Calculated properties

formula & symmetry & system & functional & remark & result & measured \\
\hline
HfSn3O8 & P-42m & at 2 GPa & DFT (r2SCAN) & - & a 5.024 angstrom; unit cell dimension c 5.321 angstrom; density ρ 8.191 g cm⁻³; average nearest-neighbor distance 2.015 angstrom; min. Hf–1NN distance 2.070 angstrom; maximum first-shell Hf–neighbour separation r$_{max}$ 2.070 angstrom & - \\
orthorhombic Cu$_{12}$Sn$_{3}$Sb & Pmm2, no. 25 & - & DFT-PBE & - & cell volume per atom 14.8 Å³/atom & - \\
orthorhombic SrAu$_{2}$ZrSe$_{4}$ & Imm2, no. 44 & - & PET-OMAD-S (machine-learned potential) & - & frequency of the lowest Γ-point optical mode (negative values denote imaginary frequencies) -100.7 cm-1 & - \\
tetragonal HfWO$_{4}$ & P4/mmm, no. 123 & - & LAK & - & formation energy from the elements -2.70 eV atom⁻¹ & - \\
monoclinic zinc metasilicate (ZnSiO$_{3}$) & C2/m, no. 12 & [010] axis strained uniaxially by -2.25% & HSE06@PBE & - & calculated E$_{gap}$ 4.77 eV & - \\
tetragonal Cs$_{2}$Pb$_{2}$Cl$_{3}$Br$_{3}$ & P-4m2, no. 115 & - & PBEsol+D3 & - & electron effective mass m* 0.22 m_e & - \\
orthorhombic ordered Ta$_{0.75}$Nb$_{0.25}$C & Cmmm, no. 65 & - & MACE-MPA-0 (machine-learned potential) & - & frequency of the lowest Γ-point optical mode (negative values denote imaginary frequencies) 84.41 cm-1 & - \\
phenacite-type germanium nitride & - & - & r2SCAN+D3(BJ) & - & frequency of the lowest Γ-point optical mode (negative values denote imaginary frequencies) 112.6 cm-1; direction-averaged optical dielectric constant 4.748; mean long-wavelength refractive index 2.179 & Ge3N4 (Fd-3m): refractive index = 2.4 (Brillouin scattering combined with laser ultrasonics) \\
Na4PtPdF12 & R-3m & - & PET-MAD-S 1.6 (machine-learned potential) & without LO-TO splitting & highest optical phonon frequency at Γ 663 cm-1 & - \\
tetragonal LiMg$_{6}$MnO$_{8}$ & P4/mmm, no. 123 & - & DFT-PBEsol & doubtful: the average over energy may be far from the value at the Fermi level itself, and can even change the other way & electron spin polarization in an energy window around E$_{F}$ 46.47 % & - \\
tetragonal InY$_{2}$AlN$_{4}$ & P-4m2, no. 115 & [100] axis strained uniaxially by -1% & HSE06@PBE & - & calculated E$_{gap}$ 1.21 eV & - \\
trigonal ordered ZrS$_{1.5}$Se$_{0.5}$ & P3m1, no. 156 & - & SevenNet-l3i5+D3(BJ) (machine-learned potential) & - & cell volume per atom 22.8 Å³/atom & - \\
BaCl2 & P-62m & -3% uniaxial strain along [0001] & GW (G0W0 from PBE) & - & calculated smallest valence-to-conduction band gap at the same k-point 6.540 eV & - \\
HfOSe & F-43m & - & rSCAN & - & cell volume per atom 17.3 Å³/atom & - \\
cubic carbon (C) & Fd-3m, no. 227 & ε$_{biax}$ = -1.5% in the (001) plane & PBE+D4 & without LO-TO splitting & highest optical phonon frequency at Γ 1344 cm-1 & unstrained C (diamond, Fd-3m): highest zone-centre phonon = 1332 cm⁻¹ (single crystal, T2g, Raman) \\
orthorhombic In$_{2}$GaAlAs$_{4}$ & Pmm2, no. 25 & applied [100]–[001] shear of +2.4% & DFT (LDA) & - & E$_{strain}$ 1.988 meV atom⁻¹; shearing stress (τ) 1.071 GPa & - \\